Simulation summary

With PBEsol, we obtain for CaCu5-type LaCo5 (P6/mmm) a density of states within about 0.2 eV of the Fermi level of 1.667 states/eV per atom, a spin polarisation near the Fermi level of -80.07 % and a largest spin moment on one atom of 1.524 μB. When it is measured, the ordered moment is 1.76 μB (for Co, 293 K, time-of-flight neutron powder diffraction).
Calculations on InTe (P63/mmc) (+1.5% uniaxial strain along [11-20]) with r²SCAN+rVV10 yield a lowest optical phonon at the zone centre (negative if imaginary) of 15.31 cm⁻¹.
With LDA, we obtain for orthorhombic MnCoPtPd (Pmmm, no. 47) a density of states within about 0.2 eV of the Fermi level of 1.400 states/eV per atom, a mean Fermi velocity of 2.556 10⁵ m/s, a spin polarisation near the Fermi level of 21.13 % and a largest spin moment on one atom of 2.878 μB.
With rev-vdW-DF2, we obtain for orthorhombic SrHfO$_{3}$ (strontium hafnium oxide) (Imma, no. 74) (remark: doubtful) a hole mass (harmonic mean over directions) of 2.002 m_e.
With vdW-DF-C09, we obtain for orthorhombic Cd$_{3}$Pb$_{5}$O$_{8}$ (Imm2, no. 44) (remark: doubtful: it relaxed to a cell whose proportions differ from the given one's by over 8%) a formation energy of -1.08 eV per atom.
With PBEsol, we obtain for monoclinic BiSbS$_{3}$ (C2, no. 5) (+2% (001) biaxial strain) a lattice constant a of 10.10 Å, a lattice constant b of 7.593 Å, a lattice constant c of 6.867 Å, a density of 5.623 g/cm³, a mean distance to the nearest neighbour of 2.558 Å and a shortest distance from Bi to its first shell of neighbours of 2.626 Å.
Calculations on orthorhombic Tl$_{5}$RbCl$_{5}$Br (Pmmm, no. 47) (-1.6% (001) biaxial strain) with PBE yield a mean electron effective mass of 0.37 electron masses.
Calculations on Ti3ZrO8 (P-4m2) with GW (G0W0@PBE) yield a theoretical band gap of 3.75 eV.
Calculations on monoclinic ordered SnS$_{0.5}$Se$_{0.25}$Te$_{0.25}$ (Pm, no. 6) with rev-vdW-DF2 yield a shortest distance from S to its first shell of neighbours of 2.619 Å and a longest distance from S to its first shell of neighbours of 2.712 Å.
With PBEsol, we obtain for cubic ordered AlSb$_{0.25}$P$_{0.75}$ (P$\bar{4}$3m, no. 215) (+2% strain applied along the [001] axis) (remark: without LO-TO splitting) a highest zone-center phonon frequency of 402 cm⁻¹.
With PBEsol, we obtain for WO3 (Pm-3m) (-2% uniaxial strain along [001]) an energy relative to the unstrained cell of 12.22 meV/atom and a uniaxial stress, positive in tension of -14.23 GPa.
With PBE, we obtain for CsCl-type sodium bromide a mean electronic relative permittivity of 3.150, a long-wavelength refractive index (mean over directions) of 1.775 and a birefringence (extraordinary less ordinary index) of 0.000. Experimentally, NaBr (Fm-3m) has an electronic permittivity of 2.6 (table mostly at 300 K). Experimentally, NaBr (NaCl type, Fm-3m) has a refractive index of 1.641 (at 589 nm, 291 K).